At the r2SCAN level, the (0001) surface plane of hexagonal Cs₂ZnPb in P6₃/mmc shows a surface energy per unit area of 0.05 J m-2. According to r2SCAN, CuRhO2 in P63/mmc has an enthalpy of formation of -0.81 eV atom⁻¹. At the r2SCAN+rVV10 level, orthorhombic SnGeO₄ in Cmmm shows a calculated energy gap of 1.89 eV. When V2O5 (Pmmn) is measured, the smallest direct gap is 2.3 eV (powder, diffuse reflectance). At the HSE06 level, tetragonal V₂O₅ in P4₂/mbc shows a calculated smallest direct band-gap energy Eg,dir of 2.74 eV. At the r2SCAN level, trigonal SrC₃H in P3̄m1 shows a G-modulus of 76 GPa and an E of 185 GPa. According to r2SCAN+U, orthorhombic Ni₃MnO₄ in Cmmm (temperature: 300) has a relative weight of four-phonon processes in the scattering of heat-conducting phonons at 300 K (r2SCAN+U Boltzmann transport) of 8.0 % and a MFP above which phonons contribute half of κL at 300 K from the Boltzmann transport equation with r²SCAN+U of 133.0 nm. At the r2SCAN level, orthorhombic Mg₂CdGa₂Sb₂Se₃ in Imm2 shows an enthalpy of formation of -0.76 eV atom⁻¹. At the r2SCAN level, tetragonal Cu₄MgNiGa₂S₈ in I4̄m2 shows a crystallographic density Dx of 4.11 g/cc, a decomposition energy (negative if stable) of 44 meV/atom, a cohesion energy of 3.87 eV atom⁻¹ and a density of states at the Fermi level of 0.48 per eV per atom. According to r2SCAN, orthorhombic Be₁₂SiB₆ in Pmm2 has an enthalpy of formation of -0.01 eV atom⁻¹. According to r2SCAN+rVV10, the (011̄8) surface plane of rhombohedral BeInAsTe in R3m has a surface energy per unit area of 0.63 J m-2. At the PBEsol level, tetragonal ZrNb₂C₃ in I4/mmm shows an ω_log of 28.9 meV, a London magnetic penetration depth of the defect-free crystal of 42 nm, a clean-limit coherence length of 62 nm, a spread of SC gap Δ(k) over the FS of 48 % and an electron–phonon coupling constant times mean square phonon energy of 1258 meV². According to r2SCANh, monoclinic MnV₄O₁₀ in C2 has an enthalpy of formation of -2.55 eV atom⁻¹. According to r2SCAN+rVV10, 2H-WTe₂ has a bulk modulus B0 of 37 GPa. At the r2SCAN level, orthorhombic Sr₂Ca₃Si₅ in Cmcm shows a magnetic moment per atom of 0.00 μB/atom. According to r2SCAN, the (010) surface of TmAcSc2O6 in Pmc21 (remark: 4f levels left out) has an ionization energy of 5.65 eV. According to G0W0 from r2SCAN, orthorhombic Zn₃AsS₂ in Imm2 (start: r²SCAN) has an inelastic lifetime τ of 2 eV holes in the G0W0 approximation of 2.5 fs, a G0W0 hole inelastic mean free path at 2 eV of 0.9 nm and a mean free path for inelastic scattering of 5 eV electrons at the G0W0 level of 2.1 nm. At the r2SCAN level, the (010) surface plane of monoclinic YSbO₄ in P2/c shows a surface energy per unit area of 1.04 J m-2. According to DD-r2SCANH with spin-orbit coupling, trigonal Zn₂InPSe₂ in P3m1 has a calculated energy gap of 2.04 eV. At the DD-RSH-CAM with spin-orbit coupling level, monoclinic SrCa(O₂)₂ in C2/m shows a calculated energy gap of 7.00 eV. According to r2SCAN, rhombohedral YTh₃C₂As₂ in R3̄m has an enthalpy of formation of -1.06 eV atom⁻¹. According to G0W0 from PBEsol, Mn3Fe4Co8Ga in Pm-3m (start: PBEsol) has a PBEsol+G0W0 quasiparticle lifetime of electrons 2 eV above the Fermi level of 4.1 fs, an inelastic mean free path λ for electrons at 2 eV from one-shot GW with a PBEsol starting point of 1.2 nm, a PBEsol+G0W0 quasiparticle lifetime of holes 2 eV below the Fermi level of 4.5 fs, an inelastic mean free path λh for holes at 2 eV from one-shot GW with a PBEsol starting point of 0.5 nm, an inelastic mean free path λ for electrons at 5 eV from one-shot GW with a PBEsol starting point of 1.0 nm and a majority-to-minority electron IMFP ratio λ↑/λ↓ at 2 eV from G₀W₀ with a PBEsol starting point of 23.1. When SiC (3C, F-43m) is measured, the smallest direct gap is 5.8 eV (X5v-X1c critical point transition, assigned with band calculation, reflectivity). When SiC (α (6H), P63mc) is measured, the density is 3.2 g/cm³. At the r2SCANh level, hexagonal SiC in P6₂22 shows a calculated smallest direct band-gap energy Eg,dir of 4.03 eV, a crystallographic density Dx of 3.49 g/cc and a decomposition energy (negative if stable) of 650 meV/atom. According to r2SCANh, tetragonal KHI₂ in I4/mcm (remark: without LO-TO splitting) has a highest optical phonon frequency at Γ of 707 1/cm. At the r2SCAN+rVV10 level, CdSnN2 in Pna21 shows a crystallographic density Dx of 6.95 g/cc, a decomposition energy (negative if stable) of 75 meV/atom and a cohesion energy of 3.52 eV atom⁻¹. According to r2SCAN, the (010) surface of AlTaO4 in P2/c has a surface energy per unit area of 1.17 J m-2. According to r2SCAN, the (001) surface plane of orthorhombic Tl₂Au₄S₃ in Pmmn has a surface energy per unit area of 0.33 J m-2. According to r2SCAN, orthorhombic KNa₉In₂O₈ in Pnma has an enthalpy of formation of -1.55 eV atom⁻¹. At the r2SCAN level, trigonal Sc₂Be₄C₅ in P3̄m1 (no spin) shows a cell volume per atom of 9.5 Å^3/atom. At the r2SCAN level, Sr2AlSbO6 in Fm-3m shows a bulk modulus B0 of 177 GPa. According to Boltzmann equation in r2SCAN+U, orthorhombic BiMnGaO₅ in Pbam (remark: without scattering by spins) has a κL,max/κL,min at 300 K from the r²SCAN+U phonon BTE of 1.29, a minimum over directions of the lattice thermal conductivity κl at 300 K from Boltzmann transport using r2SCAN with a Hubbard U correction of 4.19 W/(m K) and an isotropically averaged lattice contribution to the thermal conductivity at 300 K (DFT+U, r2SCAN functional) of 4.93 W/(m K). At the r2SCAN+rVV10 level, tetragonal NaSmW₂O₈ in I4̄ shows a cell volume per atom of 12.8 Å^3/atom. At the r2SCAN level, KNa4Ca4(AsO4)4F in I-4 shows a G-modulus of 35 GPa and an E of 89 GPa.